Computed values

Calculations on AuCaLaSSe2 (space group Cmcm) (pressure: 8 GPa) with M08-SO yield a calculated band gap of 4.0 eV. Calculations on GaLiSe2 (space group I-42d) with DFT-HSE06 yield a calculated band gap of 3.2 eV. In the lab, it shows a band gap of 3.3 eV (powder, diffuse reflectance). Calculations on C5H4N2O2 (space group P2_1/m) (pressure: 2 GPa) with DD-r²SCANH yield a calculated band gap of 5.9 eV. With DFT-HSE06, we obtain for Cd2Pb3S3Se2 (space group Imm2) a calculated band gap of 0.9 eV. Calculations on Hg3SSe5Zn3 (space group P3m1) (at the lattice parameters of Hg3Cd3SSe5) with DFT-HSE06 yield a calculated band gap of 0.4 eV. With DFT-HSE06, we obtain for ErRu2GaC (space group Cmcm) a calculated band gap of 0.0 eV. Calculations on Ga3Al2P4Sb (space group Imm2) (+3% biaxial strain in the (001) plane) with GW (G0W0@r²SCAN) yield a calculated band gap of 1.6 eV. With PBE0@PBE, we obtain for ilmenite-type O3SnZn (under uniaxial strain of -0.5% in the [0001] direction) a calculated band gap of 4.0 eV. Experimentally, unstrained O3SnZn (R-3) has a band gap of 3.7 eV (powder, optical absorption). With DFT-HSE06, we obtain for β-O2Pb (space group P4_2/mnm) (+1% biaxial strain in (110), no Poisson relaxation) a calculated band gap of 0.0 eV. Experimentally, unstrained O2Pb (β, P42/mnm) has an optical gap of 1.7 eV. Calculations on Al2HfTi2Zn2 (space group Cm) (ordering with Cm symmetry, 70% of pairs unlike) with HSE12s yield a calculated band gap of 0.0 eV. With optB88-vdW, we obtain for BiS2Sc5Se3Si (space group Cm) a calculated band gap of 0.0 eV. Calculations on C5H10N2O6 (space group P2_1) (pressure: 2 GPa) with r²SCAN+rVV10 yield a calculated band gap of 5.3 eV. With HSE12s, we obtain for C2H6Zn (space group P2_1/c) (pressure: 8 GPa) a calculated band gap of 5.0 eV. Calculations on Al3As2InP2 (space group P3m1) with DFT-HSE06 yield a calculated band gap of 2.2 eV. Calculations on CoCu (space group Pm-3m) (pressure: 10 GPa) with DFT-r2SCAN yield a calculated band gap of 0.0 eV. Calculations on S5Se2TeZr4 (space group Cm) with DD-r²SCANH yield a calculated band gap of 1.0 eV. With DSH, we obtain for AgAlMg2Te4 (space group I-42m) (-1.5% isotropic strain within the (100) plane) a calculated band gap of 3.0 eV. With optB88-vdW, we obtain for Al2GaLa2Pb (space group P-6m2) (at the lattice parameters of La2GaAl2Ge) a calculated band gap of 0.0 eV. Calculations on Ag2F14Ti2Zn (space group C2/m) (at the lattice parameters of Zr2Ag2ZnF14) with mBEEF yield a calculated band gap of 0.3 eV. Calculations on orpiment (As2S3) (space group P2_1/c) with GW (G0W0@HSE06) yield a calculated band gap of 3.0 eV. Experimentally, As2S3 (P21/c) has a band gap of 2.5 eV (monoclinic). With LDA (VWN), we obtain for Heusler Fe2GaTi a calculated band gap of 0.0 eV. Calculations on MnNi3Pt (space group I4mm) with DFT-r2SCAN (remark: not the ground state) yield a calculated band gap of 0.0 eV. With PBEsol+DMFT, we obtain for O3RuSr (space group P6_3mc) (pressure: 15 GPa) a calculated band gap of 0.0 eV. Measurements on O3RuSr (Pnma) at ambient pressure find a band gap of 0 eV (a metal, no gap). With MN12-SX, we obtain for LaO7Si2Y (space group C2/m) (ordering with C2 symmetry, 67% of pairs unlike) a calculated band gap of 6.0 eV.